Benchmark for SrNi2As2 (I4/mmm)

Lattice constant c. Calculations give 10.64 Å with PBE, 10.14 Å with PBEsol and 10.87 Å with r2SCAN. Measurements give 10.29 Å (ThCr2Si2-type tetragonal, 300 K), 10.188 Å (ThCr2Si2-type tetragonal, single crystal, 124 K, single-crystal x-ray diffraction) and 10.231 Å (ThCr2Si2-type collapsed tetragonal, single crystal, 300 K, single-crystal XRD).

Band gap. Calculations give 0.00 eV with BEEF-vdW, 0.00 eV with r2SCAN, 0.00 eV with HSE06, 0.00 eV with RPBE, 0.00 eV with optB88-vdW, 0.00 eV with TPSS, 0.00 eV with rVV10, 0.00 eV with PBEsol, 0.00 eV with optB86b-vdW, 0.00 eV with LDA, 0.00 eV with SCAN, 0.00 eV with PBEsol+DMFT, 0.00 eV with revPBE and 0.00 eV with PBE. Experiment gives 0 eV (a metal, no gap).

Debye temperature. Calculations give 283 K with r2SCAN. Measurements give 244 K (ThCr2Si2-type tetragonal, single crystal, calorimetric, specific heat).

Lattice constant a. Calculations give 4.117 Å with PBEsol, 4.087 Å with r2SCAN and 4.155 Å with PBE. In the lab it is 4.137 Å (ThCr2Si2-type tetragonal, single crystal, 124 K, single-crystal x-ray diffraction), 4.148 Å (ThCr2Si2-type collapsed tetragonal, single crystal, 300 K, single-crystal XRD) and 4.154 Å (ThCr2Si2-type tetragonal, 300 K).